Calculated properties

As measured, AlAsO4 (P3121) has a volume of 13.63 Å³/atom (293 K, diffraction). We ran r2SCAN+D4 on quartz-type aluminum arsenate and found that its average volume per atom is 13.4 Å³/atom.
In the lab, unstrained Al0.25Ga0.25In0.5P (alloy, F-43m) shows a band gap of 2.25 eV (disordered alloy, at direct-indirect crossover composition). When In2GaAlP4 (Pm) (-3% uniaxial strain along [010]) is calculated with HSE06 hybrid DFT, the computed bandgap energy is 1.62 eV.
When MoMn₂Si (Fm3̄m) is calculated with mBEEF, the average volume per atom is 11.6 Å³/atom.
We ran r2SCAN meta-GGA on RbInBr₃ (Imm2) and found that its average volume per atom is 41.5 Å³/atom.
When In₂NbVO₈ (P2) is calculated with GGA-PBEsol, the enthalpy of formation is -2.21 eV per atom.
We ran rVV10 on ordered GaTe₀.₇₅Se₀.₂₅ (P3m1) and found that its enthalpy of formation is -0.37 eV per atom.
When MoTaNbAl9 (Fmm2) is calculated with HSE06 hybrid DFT, the computed bandgap energy is 0.00 eV.
We ran r2SCAN meta-GGA on GaAlNP (P3m1) and found that its lattice constant a is 3.502 angstrom, its lattice parameter c is 11.45 angstrom, its mass density is 3.869 g/cm^3 and its mean nearest-neighbour distance is 2.044 angstrom.
We ran r2SCAN meta-GGA on YPd₂ZnGa₂ (P3̄m1) and found that its lattice constant a is 4.261 angstrom, its lattice parameter c is 6.713 angstrom, its mass density is 7.969 g/cm^3 and its mean nearest-neighbour distance is 2.630 angstrom.
When InAl₂BAs₄ (R3m) is calculated with MACE-MPA-0 (machine-learned potential), the enthalpy of formation is -0.09 eV per atom.
We ran DFT-LDA on BeZnS₂ (Pmn2₁) and found that its computed bandgap energy is 2.85 eV.
We ran r2SCAN meta-GGA on ordered Cd₀.₂₅Zn₀.₇₅Se₀.₅Te₀.₅ (P3m1) (remark: without LO-TO splitting) and found that its top zone-centre optical mode is 223 cm-1.